DFT results

## PtBiO$_4$ (No. 15)
r²SCAN+rVV10 results
volume per atom: 12.1 Å³/atom

## Y4CoSi2 (I4/mmm)
DFT-r2SCAN results
volume per atom: 23.5 Å³/atom

## SrInO2(NO2) (P1)
DFT-r2SCAN results
volume per atom: 16.0 Å³/atom

## Bi$_2$TeO$_6$ (No. 64)
DFT-r2SCAN results
volume per atom: 13.4 Å³/atom

## EuNi₃N₃ (#15)
DFT-r2SCAN results
volume per atom: 11.6 Å³/atom

## NbAgO$_4$ (No. 11)
DFT-r2SCAN results
volume per atom: 12.6 Å³/atom

## InCo$_2$AgTe$_6$ (No. 1)
r²SCAN+rVV10 results
volume per atom: 26.7 Å³/atom

## WCu3 (P-3)
DFT-r2SCAN results
volume per atom: 12.8 Å³/atom

## CuPI$_5$ (No. 111)
r²SCAN+rVV10 results
volume per atom: 40.3 Å³/atom

## CoGaTaS5 (P3m1)
r²SCAN+rVV10 results
volume per atom: 18.4 Å³/atom

## CuV (No. 65)
DFT-r2SCAN results
volume per atom: 12.4 Å³/atom

## HoOCl (No. 129)
r²SCAN+rVV10 results
volume per atom: 16.2 Å³/atom
measured: volume 16.68 Å³/atom (diffraction)

## Mn$_2$TcC (No. 62)
DFT-r2SCAN results
volume per atom: 11.2 Å³/atom

## HfBaTe$_2$ (No. 63)
DFT-r2SCAN results
volume per atom: 35.5 Å³/atom

## CrGaFe$_2$O$_6$ (No. 8)
DFT-r2SCAN results
volume per atom: 10.7 Å³/atom

## PtPdMn (No. 47)
DFT-r2SCAN results
volume per atom: 14.8 Å³/atom